DFT results

compound  space group  case  experiment  functional  average volume per atom [Å³ per atom]
TiW  Pm-3m  -  -  TM  15.8
ordered Mg0.5Cd0.5Te  P4/mmm  -  -  GGA-PBEsol  26.5
Al2AsP  P-6m2  1 + 1 superlattice  -  r²SCAN  17.0
Mn2Fe4SnSi  P4/mmm  1 + 1 superlattice  -  PET-OMat-S (machine-learned potential)  12.1
MoCr2  Fd-3m  -  -  GGA-PBEsol  12.7
BaLa2Co  R3m  -  -  HSE  37.8
Ca2Ni3CuSi2  P3m1  -  -  GGA-PBEsol  16.7
AuRhS2  P2/c  -  -  HSE  18.4
FeSi2  P4/mmm  -  volume = 12.88 Å³/atom (diffraction)  LDA  12.0
BiInAsP  P3m1  3:3 superlattice  -  PET-OMAD-S (machine-learned potential)  23.4
Pt2Mg3Ag3  R-3m  2 + 2 superlattice  -  r²SCAN  16.8
hexagonal close-packed Nb  -  -  Nb (Im-3m): volume = 18.56 Å³/atom (diffraction)  r²SCAN  18.5
Cu5In  P-62m  -  -  GGA-PBEsol  12.9
V2CoNiSi2  P-3m1  2:2 superlattice  -  GGA-PBEsol  11.6
cubic CaSiO3 perovskite  Pm-3m  -  CaSiO3 (P-1): volume = 13.23 Å³/atom (diffraction)  SOGGA11-X  9.1
TiZrTa2Ge2  I4mm  -  -  PET-MAD-S 1.6 (machine-learned potential)  17.9
ordered Sn0.5Ge0.5O2  Pmma  2:2 superlattice  -  GGA-PBEsol  12.2
NaInAs  C2/m  -  -  HSE  27.0
ZrNiCuAl  P-3m1  -  -  r2SCAN+rVV10  14.8
ZrWSe4  R3m  1:1 superlattice  -  rVV10  23.4
SrLaCo  Cmcm  -  -  HSE  33.2
3R-NbS2  R3m  -  -  HSE06+D3(BJ)  18.1
BeCu2SiSe2S2  Pm  2 + 2 superlattice  -  GGA-PBEsol  17.9
Co4Mn2GaSi  P4/nmm  2:2 superlattice  -  GGA-PBEsol  10.9